First-principles data

We ran PET-OMat, harmonic, on a structure that the potential relaxed and DFT didn't on orthorhombic YFeO3 (space group Pnma) (remark: without LO-TO splitting) and found that its highest optical phonon frequency at Γ is 617 1/cm. We ran HSE06+D3 on m-GaTe (remark: without LO-TO splitting) and found that its highest optical phonon frequency at Γ is 294 1/cm. Experiment gives it a highest zone-centre phonon of 283.8 cm⁻¹ (monoclinic, angle-resolved polarized Raman). When rock-salt EuS (space group Fm-3m) is calculated with HSE06 (remark: without LO-TO splitting), the highest optical phonon frequency at Γ is 169 1/cm. Experimentally, EuS (Fm-3m) has a zone-centre TO phonon of 178.4 cm⁻¹ (cubic, IR measurement). We ran HSE06+D3 on GaN (remark: without LO-TO splitting) and found that its highest optical phonon frequency at Γ is 727 1/cm. Experiment gives it a highest zone-centre phonon of 692 cm⁻¹ (300 K, inelastic x-ray scattering). We ran HSEsol on perovskite NdGaO3 (remark: without LO-TO splitting) and found that its highest optical phonon frequency at Γ is 721 1/cm. When InAs is calculated with PBEsol (remark: without LO-TO splitting), the highest optical phonon frequency at Γ is 209 1/cm. When it is measured, the highest zone-centre phonon is 217.4 cm⁻¹ (zincblende, 300 K, polarized micro-Raman). When Cu2SnS3 (space group Cc) is calculated with vdW-DF-cx (remark: without LO-TO splitting), the highest optical phonon frequency at Γ is 343 1/cm. When Ti3GeC2 (space group P63/mmc) is calculated with vdW-DF3-opt2 (remark: without LO-TO splitting), the highest optical phonon frequency at Γ is 669 1/cm. Measurements on it find a highest zone-centre phonon of 664 cm⁻¹ (highest Raman-active mode, A1g, Raman spectroscopy). When Ca12Al14O33 (space group I-4) is calculated with BLYP (remark: without LO-TO splitting), the highest optical phonon frequency at Γ is 881 1/cm. We ran vdW-DF2 on Ca(OH)2 (space group P-3m1) (remark: without LO-TO splitting) and found that its highest optical phonon frequency at Γ is 3622 1/cm. As measured, it has a highest zone-centre phonon of 3645 cm⁻¹ (brucite type, powder, infrared spectroscopy). When rock-salt KBr (space group Fm-3m) is calculated with B3LYP (remark: without LO-TO splitting), the highest optical phonon frequency at Γ is 99 1/cm. When KBr (Fm-3m) is measured, the highest zone-centre phonon is 115 cm⁻¹ (film, far-infrared transmission). We ran PET-OMat, harmonic, on a structure that the potential relaxed and DFT didn't on scheelite-type BaMoO4 (space group I41/a) (remark: without LO-TO splitting) and found that its highest optical phonon frequency at Γ is 823 1/cm. In the lab, it shows a highest zone-centre phonon of 892 cm⁻¹ (spontaneous Raman). When rock-salt AgF (space group Fm-3m) is calculated with RPBE (remark: without LO-TO splitting), the highest optical phonon frequency at Γ is 124 1/cm. In experiments on it, the zone-centre TO phonon is 170 cm⁻¹ (NaCl structure). We ran r2SCAN+rVV10 on ferroelectric NaNO2 (remark: without LO-TO splitting) and found that its highest optical phonon frequency at Γ is 1367 1/cm. Experiment gives it a highest zone-centre phonon of 1327 cm⁻¹ (powder, Raman). We ran vdW-DF2 on fluorite-type SrF2 (remark: without LO-TO splitting) and found that its highest optical phonon frequency at Γ is 278 1/cm. Experimentally, SrF2 (Fm-3m) has a highest zone-centre phonon of 383 cm⁻¹ (fluorite, 300 K). When CsCl-type TlBr is calculated with PET-MAD, harmonic, on a structure that the potential relaxed and DFT didn't (remark: without LO-TO splitting), the highest optical phonon frequency at Γ is 31 1/cm. In the lab, it shows a zone-centre TO phonon of 43 cm⁻¹ (infrared reflectivity oscillator fit). When double perovskite Ba2MgWO6 (space group Fm-3m) is calculated with BLYP (remark: without LO-TO splitting), the highest optical phonon frequency at Γ is 753 1/cm. Measurements on it find a highest zone-centre phonon of 812 cm⁻¹ (powder, Raman). We ran rVV10 on rock-salt CaSe (space group Fm-3m) (remark: without LO-TO splitting) and found that its highest optical phonon frequency at Γ is 175 1/cm. Measurements on it find a highest zone-centre phonon of 168 cm⁻¹ (single crystal, infrared reflection). We ran AM05 on RbClO3 (space group R3m) (remark: it relaxed far from the starting structure; without LO-TO splitting) and found that its highest optical phonon frequency at Γ is 938 1/cm. When zinc-blende ZnS (space group F-43m) is calculated with optB88-vdW (remark: without LO-TO splitting), the highest optical phonon frequency at Γ is 265 1/cm. Experiment gives it a highest zone-centre phonon of 277.5 cm⁻¹ (16 K, Raman scattering). We ran rVV10 on Td-WTe2 (remark: without LO-TO splitting) and found that its highest optical phonon frequency at Γ is 222 1/cm. We ran LDA on InP (remark: without LO-TO splitting) and found that its highest optical phonon frequency at Γ is 304 1/cm. In experiments on InP (F-43m), the highest zone-centre phonon is 308.2 cm⁻¹ (zincblende, 4.2 K, quoted from earlier work). We ran PET-OMAD, harmonic, on a structure that the potential relaxed and DFT didn't on Ti2InC (space group P63/mmc) (remark: without LO-TO splitting) and found that its highest optical phonon frequency at Γ is 652 1/cm. We ran BEEF-vdW on InTe (space group Fm-3m) (remark: without LO-TO splitting) and found that its highest optical phonon frequency at Γ is 69 1/cm.